* La4Te3S (space group Pm-3m): r2SCAN+rVV10 width of the hyperbolic range of photon energy 0.00 eV, chroma C* 29, lightness L* 56, redness a* 0.00, yellowness b* 29, least plasma energy over polarisations 4.85 eV
* Ba3Pt4Bi4 (space group Immm): r2SCAN+rVV10 formation energy -0.75 eV per atom
* CsIr2P2 (space group I4/mmm): r²SCAN volume 22.6 Å³ per atom
* CaLaAlO4 (space group I4mm): r²SCAN volume 12.1 Å³ per atom
* Ba6Rh2Ag (space group C2/m): r²SCAN bulk modulus 12 GPa
* Y3Pd2 (space group R-3): phonons alone in r2SCAN, at 300 K mean free path of electrons at 300 K 1.3 nm
* InGaBi2 (space group I-42d), (102) face: GGA-PBEsol work function 4.08 eV
* HgZn3S4 (space group Pmn21): r2SCAN's bands fitted to HSE06's (with spin-orbit coupling) band gap of the bands used, in HSE06 with spin-orbit coupling 2.38 eV
* Ag2Ga2TeSe3 (space group C2): r2SCAN's bands fitted to HSE06's (with spin-orbit coupling) band gap of the bands used, in HSE06 with spin-orbit coupling 1.25 eV
* La3BiO6 (space group R-3): HSE06 theoretical least direct gap 3.97 eV, theoretical band gap with spin-orbit coupling 3.49 eV
* BaInSn (space group P63/mmc): the bands' velocities (r2SCAN, with PBEsol's spin-orbit correction) plasma energy in r2SCAN, with any correction for spin-orbit coupling 1.60 eV
* Y2Pd5Au5 (space group C2/m): phonons alone in r2SCAN, at 300 K mean free path of electrons at 300 K in r2SCAN 17.5 nm
* Mo3N2 (space group R-3m), (10-17) face: r²SCAN surface energy 2.70 J/m²
* half-Heusler TiPdSn (space group F-43m): DD-r2SCANH with spin-orbit coupling theoretical band gap 0.69 eV
* beryllium selenide (space group P63/mmc): DD-r2SCANH with spin-orbit coupling excess of the least direct gap over the band gap by DD-r2SCANH 2.30 eV
* Cd4OF6 (space group P42/nmc), (201) face: r²SCAN surface energy 0.57 J/m²
* Bi2S3 (space group R-3m): r2SCAN+D4 formation energy -0.42 eV per atom [lab value: Bi2S3 (orthorhombic, Pnma): formation enthalpy = -0.2966 eV/atom (298 K)]
* MnNb3S6 (space group P6322): r²SCAN formation energy -1.32 eV per atom
* Mg2Ga2S5 (space group P-3m1): vdW-DF3-opt2 volume 20.1 Å³ per atom
* Pt2In3 (space group P-3m1): GGA-PBEsol phonon-limited resistivity at 300 K along the best direction, with spin-orbit coupling 8.82 μΩ cm, ratio of the highest to the lowest resistivity by direction, with spin-orbit coupling 2.02, phonon-limited resistivity at 77 K by Ziman's formula, with spin-orbit coupling 2.21 μΩ cm, rise of the phonon-limited resistivity with temperature at 300 K, with spin-orbit coupling 0.344 % per K, Drude lifetime of the electrons at 300 K, with spin-orbit coupling 18.3 fs, plasma energy in PBEsol, with spin-orbit coupling 5.02 eV
* monoclinic Gd2O3 (space group C2/m): HSE06 theoretical band gap 5.33 eV [lab value: optical gap = 5.1 eV (roughly, at an unstated temperature, by electron energy-loss spectroscopy, on a thinned polycrystal)]
* Bi5S7 (space group C2/m): r2SCAN+rVV10 plasma frequency along a 2.66 eV, plasma frequency along b 3.40 eV, plasma frequency along c 1.42 eV, highest plasma frequency of any direction 3.40 eV
* D88 Zr5Si3: r²SCAN density 5.82 g/cm³, energy above competing phases 22 meV/atom, cohesive energy 6.17 eV/atom, states at Fermi level 0.37 per eV per atom [lab value: density = 5.9 g/cm³]
* Er3B5O12 (space group Pmna): r²SCAN bulk modulus 211 GPa